| crystal | symmetry | case | lab value | theory | remark | result |
|---|---|---|---|---|---|---|
| Gd3ScO | Pm-3m | - | - | MACE-MPA-0 (machine-learned potential) | not the ground state | E_f -1.16 eV per atom |
| Y3NiAl3Ge2 | P-62m | - | volume = 19.31 Å³/atom (diffraction) | GAM | - | volume 19.0 Å3/atom |
| hexagonal CdS | - | -1% uniaxial strain along [1-100] | unstrained CdS (greenockite, P63mc): band gap = 2.4 eV | PBEsol0 | - | computed lowest direct bandgap 2.444 eV |
| Au2SiSb | R3m | on the lattice of Au2GaSb | - | HISS+SOC | - | computed band gap 0.00 eV |
| Cu2SnBr6 | R-3 | at 2 GPa | - | PET-MAD-S 1.6+D3(BJ) (machine-learned potential) | without LO-TO splitting | highest phonon wavenumber at q = 0 (without LO–TO splitting) 216 cm-1 |
| Ag2CaSnSe4 | I-42m | - | - | SevenNet-l3i5 (machine-learned potential) | without LO-TO splitting | highest phonon wavenumber at q = 0 (without LO–TO splitting) 209 cm-1 |
| L21 TiRu2Al | - | - | - | AM05 | - | volume 13.6 Å3/atom |
| MgCd3SeTe3 | R3m | - | - | hybrid DFT (HSE06) | - | E_f -0.76 eV per atom |
| SnS | Cmc21 | - | SnS (Pnma): density = 5.08 g/cm³ (288 to 298 K) | r2SCAN+rVV10 | - | lattice parameter a 3.980 Å; cell length b 11.47 Å; cell parameter along the c axis 4.327 Å; theoretical density 5.068 g/cc; ⟨dNN⟩ 2.608 Å; shortest Sn–neighbor distance in the first coordination shell 2.608 Å |
| Zr6CN5 | P-3m1 | - | - | PET-OMat-S (machine-learned potential) | - | stiffness matrix element C44 154.0 GPa; Poisson's ratio from the Hill-averaged bulk and shear moduli 0.257; longitudinal acoustic velocity (polycrystalline average) 7.635 km s⁻¹; vt (polycrystal) 4.367 km s⁻¹; Debye temperature derived from elastic moduli 625.8 K |
| LaVO4 | I41/a | - | - | DFT (r2SCAN) | - | computed lowest direct bandgap 3.603 eV |
| YPt2Li | I4/mmm | on the lattice of YPt2Cu | - | DFT (r2SCAN) | - | phonon-limited in-plane resistivity ρab at 300 K 17.48 μΩ·cm; phonon resistivity ρph parallel to c at T = 300 K 23.39 μΩ·cm; electron-phonon coupling parameter 0.482; electron MFP at 300 K 6.956 nm |
| ordered CdS0.2Te0.8 | Imm2 | - | - | revPBE0 | - | computed band gap 2.02 eV |
| Ti6PdIn | Pm-3 | - | - | DFT (PBEsol) | - | lowest zone-center optical phonon frequency (negative if imaginary) 119.0 cm-1; electron-phonon coupling parameter 0.567; electron MFP at 300 K 2.106 nm |
| ordered PbS0.8Se0.2 | R-3m | - | - | PET-OMAD-S (machine-learned potential) | - | E_f -0.54 eV per atom |
| Ca6SeTe3S2 | C2 | - | - | DFT (r2SCAN) | doubtful | average electron effective mass 0.40 m0 |